DFT results

Within HSE06, VGaMn3Se8 [#160] ((0001)-plane biaxial strain: +1%) (remark: doubtful) is found to have a net magnetization of 0.54 μB per atom.
In the lab, MnS (alabandite, Fm-3m) shows a bulk modulus of 72 GPa (powder, isothermal, static compression). Within PET-OMat-S (machine-learned potential), manganese sulfide [#119] (remark: doubtful) is found to have a B_0 of 56 GPa.
nickel oxide [#139] (uud spin arrangement) was studied in LDA, where its net magnetization equals 0.28 μB per atom.
Pt6MnTa [#123] was studied in PBEsol+DMFT, where its maximum PM-phase persistent d-shell moment equals 4.081 μ_B and its largest equal-time local magnetic moment of any d shell equals 4.160 μ_B.
In experiments on unstrained NiBaO2 (Cmcm), the volume is 15.66 Å³/atom (diffraction). NiBaO2 [#63] ((100)-plane biaxial strain: +0.8%) was studied in r2SCAN, where its volume equals 15.9 Å^3/atom.
Sn4Cu3Au [#164] (uniaxially strained by -1% along [11-20]) was studied in PBEsol, where its density of states within about 0.2 eV of the Fermi energy equals 0.324 states/eV per atom, its E_strain equals 0.332 meV per atom and its axial stress under uniaxial loading (tensile positive) equals -0.624 GPa.
Within HISS, Ti4GaSiC2 [P-6m2] (on the lattice of Ti4CdSiC2) is found to have a density of states within about 0.2 eV of the Fermi energy of 0.287 states/eV per atom.
Within N12, BiPbRb [#186] (with the lattice vectors of RbSnBi) is found to have a B_0 of 20 GPa.
Al3Ga3InAs7 [#160] ((0001)-plane biaxial strain: -0.75%) was studied in r2SCAN, where its volume equals 23.3 Å^3/atom.
rhombohedral perovskite potassium niobate ((11-20)-plane biaxial strain: -4.5%) was studied in r2SCAN, where its E_strain equals 51.76 meV per atom and its average in-plane stress (σ_xx + σ_yy)/2 (tensile > 0) equals -16.22 GPa.
Within LC-ωPBE, C6H8Al2O4 [P-1] is found to have a computed band gap of 9.10 eV.
HgMgGe2P4 [#82] (uniaxially strained by +2.4% along [001]) was studied in TM, where its hole effective mass (harmonic mean over directions) equals 0.353 m_0, its E_strain equals 1.621 meV per atom and its axial stress under uniaxial loading (tensile positive) equals 0.926 GPa.
Within HSE06, HfCa3Sr3O8 [#12] (+2% [001] uniaxial strain, lateral dimensions fixed) is found to have a computed band gap of 5.33 eV.
Ga2La [#191] (uniaxially strained by +2% along [1-100]) was studied in HSE06, where its density of states within about 0.2 eV of the Fermi energy equals 0.396 states/eV per atom, its mean carrier speed at the Fermi energy equals 6.241 10⁵ m/s, its E_strain equals 4.619 meV per atom and its axial stress under uniaxial loading (tensile positive) equals 3.051 GPa.
In the lab, SiSe2 (Ibam) shows a formation enthalpy of -180 kJ/mol (298 K, thermochemical tables). Within HSE06+D3(BJ), silicon diselenide [#194] (remark: doubtful: it includes the strain energy of another functional's geometry) is found to have an enthalpy of formation of 0.09 eV atom⁻¹.
CaTiPb2O6 [P4mm] (+1.5% biaxial strain in the (001) plane, other dimensions held) was studied in r2SCAN, where its computed band gap equals 0.74 eV.
Within PBEsol, Cr5Cu [P4/mmm] is found to have a lowest zone-centre optic mode frequency (negative when imaginary) of 95.37 1/cm.
Within r2SCAN, Ni2Mo3Nb4 [#164] (uniaxially strained by -0.75% along [1-100]) is found to have a volume of 15.6 Å^3/atom.
Zr3S2Se2Te2 [#156] (P3m1 configuration, 21% heteroatomic pairs) was studied in rev-vdW-DF2 (remark: doubtful: a label or description may not fit the structure that was computed), where its energy relative to the P3m1 ordering with 16% unlike pairs equals -42.61 meV per atom.
Within PET-OMat-S (machine-learned potential), Au2CeSi2 [#139] is found to have an enthalpy of formation of -0.60 eV atom⁻¹.
Within PBEsol, Al2Ga5InP2As6 [#42] ((001) in-plane biaxial strain of -4.5%, no out-of-plane cell relaxation) is found to have an electron effective mass m* of 0.35 m_0.
Within PBEsol+DMFT, FeCo4 [#166] is found to have a computed band gap of 0.00 eV.
CrKF2Cl2 [#123] was studied in MACE-MPA-0 (machine-learned potential) (remark: not the ground state), where its single-crystal elastic constant C44 equals 12.08 GPa, its Poisson's ratio from the Hill-averaged bulk and shear moduli equals 0.264, its longitudinal wave velocity of the polycrystalline aggregate equals 5.456 km/s, its transverse acoustic velocity v_T in polycrystalline form equals 3.088 km/s and its θ_D^el equals 367.2 K.
Within TASK, zinc-blende Si0.5Sn0.5 is found to have an onset energy of strong light absorption (abs. coeff. 10/μm) of 2.144 eV, an optical reflectivity at a wavelength of 589 nm of 40.86 %, a refractive index n (λ = 589 nm) of 4.508, an extinction coefficient κ (λ = 589 nm) of 0.391, a refractive index n (λ = 193 nm) of 0.935 and an extinction coefficient κ (λ = 193 nm) of 2.584.